Compound	Symmetry	Case	Theory	Remark	Computed Eg [eV]	expt.
IrCo2RuSi4	Pm	-	LDA	-	0.00	-
PbBrI	#160	under biaxial strain of +2.4% in the (0001) plane	HSE06@PBE	-	3.09	-
Ba2ZrPbO6	#87	-	HSE06	-	3.70	-
WMo3S6Se2	#8	at 6 gigapascals	GFN1-xTB (tight binding)	-	1.22	-
InGa5Sc2N8	P-42m	on the lattice of InGa5Al2N8	HSE06	-	3.72	-
ordered AlP0.5As0.5	#156	-	HSE06@PBE	-	2.39	-
niobium monophosphide	#109	under biaxial strain of -1% in the (110) plane	PBE0	-	0.00	unstrained NbP (non-centrosymmetric tetragonal, I41md): band gap 0 eV (metallic, no gap)
ordered MoSe0.5S1.5	#156	-	LDA	-	0.63	MoSe0.5S1.5 (alloy, P63/mmc): optical gap 1.79 eV (1 layer, photoluminescence)
AlIn3P4	P-43m	-	GW (G0W0 from PBEsol)	-	1.81	AlIn3P4 (alloy, P63mc): band gap 2.05 eV (nanostructure, 300 K, cathodoluminescence)
ordered Hf0.5Zr0.5O2	#59	-	PBEsol	-	4.17	-
B2 AuZn	#221	under biaxial strain of -1% in the (001) plane	PBE	-	0.00	unstrained AuZn (CsCl type, Pm-3m): band gap 0 eV (a metal, no gap)
Cd2In2O5	P63/mmc	-	PBE	doubtful: the gap is so narrow that the bands may be crossed or inverted	0.09	-
ReO3-type tungstic oxide	-	under biaxial strain of +1% in the (001) plane	GW (G0W0 from PBE)	-	0.78	WO3 (P21/c): band gap 2.7 eV (n-type)
Cs4NaLiSb2Cl12	#139	-1% [001] uniaxial strain	RPBE	-	1.14	-
wurtzite aluminium antimonide	-	-	GW (G0W0 from LDA)	-	1.27	AlSb (F-43m): band gap 1.63 eV (300 K)
Li6MgI8	#225	-	WC	-	3.43	-
SnPtS2Se2	-	nanosheet, +1% in-plane uniaxial strain perpendicular to the shortest lattice vector	PBEsol	-	0.84	-
ScGaO3	#8	same cell size and shape as ScAlO3	HSE03	-	4.63	-
Mn3Co3Pt2	#99	+1.2% [110] uniaxial strain	r²SCAN	not the ground state	0.00	-
CsGa7	#166	-1% [0001] uniaxial strain	PBEsol	-	0.00	-
CdGeSb2Te5	#156	under biaxial strain of +1% in the (0001) plane	rev-vdW-DF2	-	0.25	-
ordered In2Te2.5S0.5	#8	-	r²SCAN	-	0.95	-
magnesium monosulfide	#186	-	WC	-	3.31	-
AuIn	#65	-	PBE+D3(BJ)	-	0.00	AuIn (phase not stated): band gap 0 eV (a metal, no gap)